In2 Na2 S3 Se1 (Cm, #8) by PBEsol → mean distance from S to its 6 nearest neighbours 2.771 Å, mean distance from Se to its 6 nearest neighbours 2.838 Å
AuCu3-type YIn3 (Pm-3m, #221), pressurized to 2 GPa by LDA → density of states within about 0.2 eV of the Fermi level 0.431 states/eV per atom
NbCo2Ga (P4/mmm) by PBEsol (remark: without LO-TO splitting) → highest zone-center phonon frequency 258 cm-1
antifluorite dipotassium telluride, -1% isotropic strain within the (001) plane by PBEsol → shear modulus (Hill average) 6.97 GPa, Young's modulus (Hill average) 18.21 GPa, energy relative to the unstrained cell 0.937 meV/atom, mean in-plane stress, positive in tension -0.265 GPa, Poisson's ratio (Hill average) 0.306
I1 Mg2 P1 (R-3m, #166) by PET-OMat-S+D3(BJ) (machine-learned potential) → lowest optical phonon at the zone centre (negative if imaginary) 36.51 cm⁻¹, mean lattice thermal conductivity at 300 K 2.581 W/(m K), lattice thermal conductivity across the c axis at 300 K 3.008 W/(m K), lattice thermal conductivity along the c axis at 300 K 1.727 W/(m K), mean lattice thermal conductivity at 300 K with a single isotope of each element 2.610 W/(m K)
Hg1 Na2 O2 (I4/mmm, #139), -4.5% (001) biaxial strain, out-of-plane dimension fixed by PBEsol → energy relative to the unstrained cell 22.17 meV/atom, mean in-plane stress, positive in tension -5.728 GPa
NaNCO (R3m) by PBEsol → mean electron effective mass 0.65 m_e
K1 S2 Y1 (R-3m, #166), +0.75% isotropic strain within the (0001) plane by PBEsol → shear modulus (Hill average) 29.72 GPa, Young's modulus (Hill average) 73.19 GPa, elastic constant C11 94.31 GPa, elastic constant C12 24.41 GPa, elastic constant C13 24.89 GPa
CrB-type calcium monosilicide (Cmcm, #63), pressurized to 2 GPa by PBE → volume 23.0 Å³/atom; vs measured: CaSi (Cmcm) at ambient pressure: volume 24.22 Å³/atom (diffraction)
fluorite-type CoSi2 (Fm-3m), +2% uniaxial strain along [110] by GFN1-xTB (tight binding) → lowest optical phonon at the zone centre (negative if imaginary) 286.4 cm⁻¹
In2 La1 (P6_3/mmc, #194) by PET-MAD-S 1.6 (machine-learned potential) (remark: doubtful: it relaxed to a cell whose proportions differ from the given one's by over 8%) → formation energy -0.69 eV/atom
Pb4TeSe3 (Pm-3m) by LDA → bulk modulus 55 GPa
carborundum (SiC) (P3m1, #156), uniaxial strain ∥ [1-100]: +2%, transverse dimensions constant by PBEsol → mean distance to the nearest neighbour 1.803 Å, shortest distance from Si to its first shell of neighbours 1.891 Å, longest distance from Si to its first shell of neighbours 1.929 Å
alpha-quartz SiO2 (P3121), -1.2% biaxial strain in the (0001) plane by PET-OMAD-S (machine-learned potential) → mean lattice thermal conductivity at 300 K 6.892 W/(m K), lattice thermal conductivity across the c axis at 300 K 5.023 W/(m K), lattice thermal conductivity along the c axis at 300 K 10.63 W/(m K), mean lattice thermal conductivity at 300 K with a single isotope of each element 6.907 W/(m K); vs measured: unstrained SiO2 (quartz, P3121): thermal conductivity 9 W/(m K), thermal conductivity 6.82 W/(m K) (single crystal, in the basal plane, 273 K), thermal conductivity 13 W/(m K) (single crystal, along c, 298 K)
boron nitride (BN) (P6_3/mmc, #194) by HSE06 → theoretical band gap 2.64 eV; vs measured: BN (h-BN, P63/mmc): band gap 5.9 eV (approximate)
bcc elemental sodium by AM05 → density of states within about 0.2 eV of the Fermi level 0.474 states/eV per atom, mean Fermi velocity 10.38 10⁵ m/s, shear modulus (Hill average) 2.75 GPa, Young's modulus (Hill average) 7.35 GPa, elastic constant C11 8.41 GPa, elastic constant C12 7.00 GPa; vs measured: shear modulus 2.53 GPa (bcc, 298 K), Young's modulus 6.8 GPa (bcc), C11 7.6 GPa, C12 6.2 GPa (single crystal, 298 K, adiabatic)
C (Fd-3m) by PBE+D2 → mean electron effective mass 0.40 m_e; vs measured: electron mass 0.386 m_e (diamond, single crystal, conductivity, time-resolved cyclotron resonance)
c-boron monophosphide, uniaxially strained by -1% along [111] by TPSS → theoretical band gap 1.17 eV; vs measured: unstrained BP (adamantine, F-43m): band gap 2.0 eV (300 K)
Li5 Na1 Sb2 (P3m1, #156) by PBE → hole mass (harmonic mean over directions) 0.414 m_e, shear modulus (Hill average) 19.84 GPa, Young's modulus (Hill average) 47.60 GPa, highest zone-centre vibration of the computed cell 376.1 cm⁻¹, energy of mixing from Na3Sb and Li3Sb in the P63/mmc structure 17.03 meV/atom, Poisson's ratio (Hill average) 0.200
cubic columbium carbide by PBEsol → electron-phonon coupling constant λ 0.797, electrons' mean free path at 300 K 4.129 nm; vs measured: electron–phonon coupling constant 0.61
Zn2SSe (P3m1) by Stillinger-Weber (force field) → lowest optical phonon at the zone centre (negative if imaginary) 97.81 cm⁻¹
Rh3Cu (P-6m2) by PET-OMAD-S (machine-learned potential) → shear modulus (Hill average) 114.7 GPa, Young's modulus (Hill average) 298.2 GPa, elastic constant C11 449.2 GPa, elastic constant C12 153.4 GPa, elastic constant C13 160.2 GPa, elastic constant C33 399.8 GPa
C1 Mo1 W1 (P3m1, #156) by PET-OMat-S (machine-learned potential) → shear modulus (Hill average) 139.3 GPa, Young's modulus (Hill average) 358.2 GPa, elastic constant C11 465.2 GPa, elastic constant C12 148.5 GPa, elastic constant C13 198.6 GPa, elastic constant C33 493.8 GPa
alpha-elemental tantalum, pressurized to 4.5 GPa by EAM (force field) → volume 17.5 Å³/atom; vs measured: Ta (Im-3m) at ambient pressure: volume 18.01 Å³/atom (diffraction)